DFT results

Mg7ReP4N12 (P1), middle pair by PBEsol (remark: doubtful: two programs disagree under PBEsol) → energy change ΔE on forming the pair from isolated defects -2.956 eV
W (Im-3m, #229) by MS2 → theoretical band-gap energy 0.00 eV [expt.: band gap = 0 eV (a metal, no gap)]
(10-10) Al1 Ni1 Zr1 surface (P-62m, #189), slab thickness = 11.8 Å by r2SCAN → density of states N(E) averaged over approximately EF ± 0.2 eV 0.619 states/eV per atom
Nb2 Rh1 V1 (P42/mmc, #131) by r2SCAN+SOC → density of states N(E) averaged over approximately EF ± 0.4 eV 0.936 states/eV per atom
Cu3 O5 Sr2 (Cmmm, #65), Li-for-Cu substitution (Li_Cu) (site 1 of 2), 1 out of 12 by HSE06 → substitution energy E_sub -2.19 eV
K2TlVSe4 (I-42m), (001) surface, 7.6 Å film by HSE12 → IP 6.16 eV
Sc4IrCuAuIn (P2/m) by optB88-vdW → theoretical band-gap energy 0.00 eV
RbGeSbBr6 (P312), (11-20) surface, 10.8 Å film by PBEsol → surface energy 0.13 J/m^2
Al1 Li1 O4 Zn2 (I-42m, #121) by r2SCAN → length of lattice vector a 4.483 angstrom, c-axis lattice parameter 8.678 angstrom
Ge1 In5, thin (010)-oriented layer, ≈8 Å thick, In → Sn substitution at the outermost In sites by SG4 (remark: doubtful) → density of states N(E) averaged over approximately EF ± 0.2 eV 0.540 states/eV per atom
Hf6 Pt1 Te2 (P-62m, #189) by PET-OMat-S (machine-learned potential) → stiffness matrix element C44 56.02 GPa, Voigt-Reuss-Hill Poisson ratio ν_VRH 0.390, polycrystalline longitudinal sound velocity 3.391 km/s, transverse sound velocity vt of the polycrystalline aggregate 1.441 km/s, Debye temperature derived from elastic moduli 174.7 K
Co1 Ti2, thin (001)-oriented layer, around 10 Å thick, {100} surface in the parent cubic setting, substitutional Zr on the outermost Ti sites by HSE06 → density of states N(E) averaged over approximately EF ± 0.2 eV 0.517 states/eV per atom, spin polarization P close to the Fermi level 14.49 %, largest local magnetic moment (spin contribution) 1.639 Bohr magnetons
(110) Cu1 Pt1 Zr4 surface (P4/mmm, #123), slab thickness = 4.6 Å by optB88-vdW → work function Φ 4.04 eV
Ag1 In1 Mg1 S3 (Cm, #8) by SCAN → effective mass of electrons 0.20 m_0
S8 V5 (C2/m, #12), I-for-S substitution (I_S) (site 2 of 3), 1 out of 16 by PBEsol+DMFT → largest paramagnetic-state d-shell local moment at long times 2.190 Bohr magnetons, largest instantaneous d-electron local moment 2.553 Bohr magnetons
LiNbO3-type TiNiO3 by PBEsol (remark: not the ground state) → heat of formation -2.17 eV per atom [expt.: TiNiO3 (R-3): formation enthalpy = -1202.4 kJ/mol (298 K)]